SrZnSi2O6 in I4/m; PBE; volume per atom: 13 A^3/atom
monoclinic manganese metavanadate (MnV2O6) in P2_1/c; r²SCAN+U; volume per atom: 10 A^3/atom; vs lab value: MnV2O6 (C2/m): volume = 11.39 Å³/atom (diffraction)
Ba2Zr3Ti2O9 in P4/mmm; r2SCAN; volume per atom: 14 A^3/atom
trigonal Mo2W3Se6Cl6 in P31m; r²SCAN+rVV10; volume per atom: 22 A^3/atom
Cs5Fe4S9 in C2/m; r2SCAN; volume per atom: 31 A^3/atom
orthorhombic PtK2P2 in Cmcm; PBE; volume per atom: 27 A^3/atom
trigonal WBS in P-3m1; r²SCAN+rVV10; volume per atom: 13 A^3/atom
Ba3SiO3 in P4/nbm; r2SCAN; volume per atom: 22 A^3/atom
Sr2MgGe2 in P4/mbm, no spin; r2SCAN; volume per atom: 28 A^3/atom
rhombohedral Ni6MgO7 in R-3; r²SCAN+rVV10; volume per atom: 9 A^3/atom
orthorhombic CoCsO2 in Cmcm; r²SCAN+rVV10; volume per atom: 21 A^3/atom
FeAsTe in P21/c; r2SCAN; volume per atom: 18 A^3/atom
Zr3Al3C5 in R3m; r2SCAN; volume per atom: 12 A^3/atom
orthorhombic barium iron tantalate (Ba2FeTaO6) in Cmmm; r²SCAN+U; volume per atom: 13 A^3/atom
hexagonal GaInZnS4 in P6_3mc; r²SCAN+rVV10; volume per atom: 21 A^3/atom
trigonal In2Mg2Se5 in P-3m1; r²SCAN+rVV10; volume per atom: 26 A^3/atom
orthorhombic LiSiON in Iba2; r2SCAN; volume per atom: 10 A^3/atom
RbAuS in Pnma; r²SCAN+rVV10; volume per atom: 33 A^3/atom; vs lab value: RbAuS (Cmcm): volume = 29.63 Å³/atom (diffraction)
monoclinic AlCoSr2O5 in Cc; r2SCAN; volume per atom: 13 A^3/atom
trigonal LaLi3Sb2 in P-3m1, nonmagnetic calculation; r²SCAN+rVV10; volume per atom: 23 A^3/atom
rhombohedral tungsten(VI) oxide (WO3) in R3; r²SCAN+D4; volume per atom: 13 A^3/atom; vs lab value: WO3 (P21/c): volume = 13.24 Å³/atom (diffraction)
monoclinic Al2Fe3Mn in C2/m; r2SCAN; volume per atom: 13 A^3/atom
MnCoB in P4/mbm, no spin; r2SCAN; volume per atom: 8 A^3/atom
LiEuF3 in Pm-3m; r²SCAN+rVV10; volume per atom: 11 A^3/atom
tetragonal Ni8Mo in I4/mmm; PBE; volume per atom: 11 A^3/atom
orthorhombic FeNiSiO4 in Imma; r2SCAN; volume per atom: 10 A^3/atom
cubic potassium hexachloromanganate(II) (K4MnCl6) in Im-3m; r²SCAN+U; volume per atom: 32 A^3/atom
rhombohedral Tc2BiNaO6 in R3; r²SCAN+rVV10; volume per atom: 12 A^3/atom
monoclinic Hg3Te2S in C2; r²SCAN+rVV10; volume per atom: 29 A^3/atom
tetragonal OsCuBa2O6 in I4/mmm; r2SCAN; volume per atom: 13 A^3/atom
tetragonal MnCaAsF in P4/nmm; r2SCAN; volume per atom: 17 A^3/atom
monoclinic Cr2FeNaO8 in C2/m; PBE; volume per atom: 14 A^3/atom